Formula, Symmetry, System, Functional, Remark, Result, measured
cadmium(II) sulfide (CdS), P6_3/mmc, under uniaxial strain of -1% in the [11-20] direction, r2SCAN, -, computed energy band gap 1.13 eV, "unstrained CdS (phase not stated): band gap = 2.43 eV (298 K, direct, bulk value)"
Cs2NaCoF6, R-3m, -, PBE0, -, total magnetic moment per atom 0.20 μB/atom, -
AlGaPSb, Pm, -, MACE-MPA-0 (machine-learned potential), without LO-TO splitting, highest-frequency Γ mode without LO–TO splitting 401 1/cm, -
Mg5ZnO6, C2/m, -3.6% uniaxial strain along [100], CHGNet 0.3.0 (machine-learned potential), -, volume 9.6 A^3/atom, -
Sr2HfTiO6, Amm2, (001) in-plane biaxial strain of -3%, SevenNet-0 (machine-learned potential), -, energy difference ΔE with respect to the unstrained lattice 23.82 meV/atom; mean in-plane stress (negative in compression) -9.809 GPa, -
AlBNP, P-6m2, -, PBE+D3(BJ), -, effective mass of electrons 0.26 mₑ, -
Sc2Ge2O5, P-3m1, -, r2SCAN, -, computed E_g^dir 1.158 eV, -
hexagonal tantalum diboride, -, (0001) in-plane biaxial strain of +1.5%, PBEsol, -, volume 9.2 A^3/atom, unstrained TaB2 (P6/mmm): volume = 8.93 Å³/atom (diffraction)
BiSbS3, -, sheet, PBEsol, -, formation energy per atom -0.28 eV atom⁻¹, -
Li2CaSrH6, P4/mmm, -, PET-OMat-S (machine-learned potential), -, lowest zone-center optical phonon frequency (negative if imaginary) 89.44 1/cm, -
HgZnS2, R3m, -, PBEsol, -, single-crystal elastic constant C33 121.2 GPa; single-crystal elastic constant C44 20.56 GPa; Poisson's ratio (Voigt–Reuss–Hill average) 0.349; isotropic aggregate V_P 3.954 km s⁻¹; transverse sound velocity v_t of the polycrystalline aggregate 1.905 km s⁻¹; Θ_D (elastic) 226.8 K, -
Si3C2Sn, P3m1, (0001) in-plane biaxial strain of -1.2%, PBE, -, cell length a 3.470 Å; unit cell dimension c 9.062 Å; mass per unit volume 3.989 g/cm³; average nearest-neighbor distance ⟨d_NN⟩ 1.987 Å; shortest bond length from Sn to its first coordination sphere 2.188 Å; d_max from Sn to its first coordination shell 2.188 Å, -
CaPd2As2, I4/mmm, -, PBE, -, cell length a 4.357 Å; unit cell dimension c 10.26 Å; mass per unit volume 6.869 g/cm³; average nearest-neighbor distance ⟨d_NN⟩ 2.681 Å, "a = 4.282, c = 10.088 Å (ThCr2Si2-type, collapsed tetragonal, powder XRD)"
niobium monophosphide (NbP), I4_1md, (001) in-plane biaxial strain of -2%, PBEsol, -, energy difference ΔE with respect to the unstrained lattice 15.03 meV/atom; mean in-plane stress (negative in compression) -7.719 GPa, -
Cu2CdSnO4, P-3m1, under an applied pressure of 4 GPa, PBEsol+D3(BJ), -, N(E) within ~0.2 eV of E_F 0.521 states/eV per atom; maximum atom-resolved spin moment 0.001 μB, -
BaCaCd2O4, P4/mmm, -, PBEsol, -, N(E) within ~0.2 eV of E_F 0.111 states/eV per atom, -
B2 PdBe, Pm-3m, -, r2SCAN+SOC, -, N(E) within ~0.2 eV of E_F 0.398 states/eV per atom; mean carrier speed at the Fermi energy 6.220 10⁵ m/s, -
rhombohedral elemental bismuth, -, -, PBE, -, volume 36.9 A^3/atom, volume = 35.38 Å³/atom (diffraction)
BiRuLa2O6, R3, at 7.5 GPa, vdW-DF-C09, -, volume 13.7 A^3/atom, -
tetragonal perovskite lead titanium oxide, -, -, GW (G0W0@LDA), -, computed energy band gap 3.53 eV, -
Ba2ZrTiO6, P4mm, -, HSE06, -, computed E_g^dir 3.958 eV, -
RuRh, R-3m, -, MACE-MPA-0 (machine-learned potential), -, volume 14.1 A^3/atom, -
Ge5Si, Imm2, -, GFN1-xTB (tight binding), -, lowest zone-center optical phonon frequency (negative if imaginary) 64.66 1/cm, -
4H-Ge, P63/mmc, started as P63/mmc, PBE, -, cell length a 4.075 Å; unit cell dimension c 13.34 Å; mass per unit volume 5.031 g/cm³; average nearest-neighbor distance ⟨d_NN⟩ 2.493 Å; minimum pair distance r_min around Ge sites 2.490 Å, "a = 3.99, c = 13.107 Å (4-layer polytype, powder X-ray diffraction refinement); Ge (Fd-3m): density = 5.36 g/cm³ (298 K)"